DFT results

According to GGA-PBEsol, hafnium silicate (HfSiO4) (space group P-421m) (remark: without LO-TO splitting) has a highest zone-center phonon frequency of 866 cm⁻¹. When HfSiO4 (I41/amd) is measured, the highest zone-centre phonon is 1022 cm⁻¹ (powder, Raman spectroscopy).
At the HSE06 level, intermetallic Sc2Pd3Pt (space group R-3m) (remark: without LO-TO splitting) shows a highest zone-center phonon frequency of 310 cm⁻¹.